Computed values

Crystal; Space group; System; experimental value; Functional; Remark; Result
corundum-type Ga2O3; -; under biaxial strain of -3.6% in the (10-10) plane, other dimensions fixed; Ga2O3 (corundum, R-3c): highest zone-centre phonon 686.7 cm⁻¹ (film, Raman scattering); r2SCAN meta-GGA; without LO-TO splitting; top zone-centre optical mode 786 cm-1
NaAlSiSe4; I-4; -; -; HSE12; -; volume per atom 26.4 Å3/atom